DFT results

Task: estimate the DFT-r2SCAN result for WMo2NbO8 (P2/m).
Answer: crystal density 7.361 g/cm3, avg. NN distance rNN 1.977 Å, lattice parameter a 4.944 Å, lattice constant b 2.753 Å, unit-cell edge length c 9.889 Å and β (conventional cell) 90.03 degrees

Task: estimate the optPBE-vdW result for Rb2ZnCl2Br2 (I4/mmm).
Answer: c13 13.79 GPa, c33 38.83 GPa, c44 3.17 GPa, Poisson's ratio (Voigt–Reuss–Hill average) 0.343, polycrystalline longitudinal elastic wave velocity vl 2.921 km/s and transverse sound velocity vt of the polycrystalline aggregate 1.429 km/s

Q: What does DFT-HSE06 give for rhombohedral MgPb2S5Sn2 (R3m, No. 160)?
A: The calculated minimum direct band gap is 0.573 eV.

Q: What does DFT-HSE06 give for TiGeO4 (I-4m2)?
A: The c33 is 276.4 GPa, the c44 is 68.85 GPa, the Poisson's ratio (Voigt–Reuss–Hill average) is 0.335, the polycrystalline longitudinal elastic wave velocity vl is 8.215 km/s, the transverse sound velocity vt of the polycrystalline aggregate is 4.096 km/s and the Debye temperature from elastic constants is 617.1 K.

Task: estimate the LAK result for A15 SnTa3 (P = 6 GPa).
Answer: DOS within ~0.2 eV of EF 0.982 states/eV per atom

Q: What does WC give for orthorhombic B4Nb3 (Immm, No. 71)?
A: The calculated band-gap energy is 0.00 eV.
As measured, B4Nb3 (Immm) has a band gap of 0 eV (metallic, no gap).

Task: estimate the DFT (LDA) result for tetragonal barium iron tantalate (Ba2FeTaO6) (P4/mmm, No. 123) (remark: not the ground state).
Answer: DOS within ~0.2 eV of EF 0.250 states/eV per atom, electron spin polarization in an energy window around EF -49.82 % and highest spin moment of any atom 3.266 μ_B

Q: What does OFR2 give for orthorhombic Ag2PdSe2 (Cmc2_1, No. 36)?
A: The average volume per atom is 19.8 Å^3/atom.

Task: estimate the DFT-r2SCAN result for monoclinic AgAuGa4Pt2 (Pm, No. 6).
Answer: E_form -0.42 eV per atom

Q: What does DFT-r2SCAN give for orthorhombic lanthanum orthoferrite (LaFeO3) (Imma, No. 74) (-1.6% (001) biaxial strain)?
A: The lattice parameter a is 5.449 Å, the lattice constant b is 7.746 Å, the unit-cell edge length c is 5.663 Å, the crystal density is 6.745 g/cm3, the avg. NN distance rNN is 2.074 Å and the minimum distance from La to its nearest neighbors is 2.385 Å.
In the lab, unstrained LaFeO3 (orthorhombic, Pnma) shows a density of 6.63 g/cm³.

Q: What does DFT-r2SCAN give for CaC4O4 (I41/amd) (-0.8% uniaxial strain along [100])?
A: The E_strain is 0.449 meV per atom and the uniaxial stress σ (positive in tension) is -1.026 GPa.

Q: What does DFT-PBEsol give for tetragonal SrTe3 (P-42_1m, No. 113) (P = 2 GPa)?
A: The average volume per atom is 29.6 Å^3/atom.

Q: What does DFT-r2SCAN give for monoclinic In2KNaO2 (Cm, No. 8)?
A: The calculated band-gap energy is 0.38 eV.

Task: estimate the DFT-r2SCAN result for trigonal Ba3CaHf2S8 (P-3m1, No. 164).
Answer: me* 0.46 m_0

Task: estimate the DFT-HSE06 result for NpP (Fm-3m).
Answer: magnetic moment 1.84 μ_B/atom

Q: What does DFT-HSE06 give for chalcopyrite silver aluminium sulfide (+3% [110]/[001] shear strain)?
A: The calculated minimum direct band gap is 3.169 eV, the hole effective mass mh* harmonically averaged over directions is 0.929 m_0, the E_strain is 1.173 meV per atom and the shear stress is 0.849 GPa.
In experiments on unstrained AgAlS2 (I-42d), the band gap is 3.13 eV (single crystal, room-temperature gap).

Task: estimate the DFT-r2SCAN result for trigonal Cl6MgNaSb (P312, No. 149).
Answer: calculated minimum direct band gap 3.550 eV

Task: estimate the PBEsol+SOC result for Heusler MnCo2Si (Fm-3m) (+2.4% biaxial strain in the (001) plane).
Answer: magnetic moment 1.25 μ_B/atom
When unstrained MnCo2Si (L2_1 full Heusler, Fm-3m) is measured, the saturation moment per atom is 1.268 μB (4 K, neutron diffraction).

Task: estimate the DFT-HSE06 result for tetragonal Al7CaMgSr (P-4m2, No. 115) (P = 8 GPa).
Answer: DOS within ~0.4 eV of EF 0.179 states/eV per atom

Q: What does MACE-MPA-0 (machine-learned potential) give for orthorhombic NbPtTi2 (Ama2, No. 40) (remark: without LO-TO splitting)?
A: The highest optical phonon frequency at Γ is 312 cm-1.

Task: estimate the r2SCAN+D3(BJ) result for monoclinic C6H8N8S8 (C2/m, No. 12) (P = 3 GPa).
Answer: DOS within ~0.4 eV of EF 0.117 states/eV per atom

Q: What does HSE06@PBE give for tetragonal AlGaS4Zn (I-4, No. 82) (-1.2% (001) biaxial strain)?
A: The calculated band-gap energy is 4.04 eV.

Q: What does DFT-PBEsol give for monoclinic O8ScTa2V (P2, No. 3) (+3% (001) biaxial strain)?
A: The magnetic moment is 0.17 μ_B/atom.

Q: What does DFT (LDA) give for hexagonal AlFePt (P6_3/mmc, No. 194)?
A: The magnetic moment is 0.85 μ_B/atom.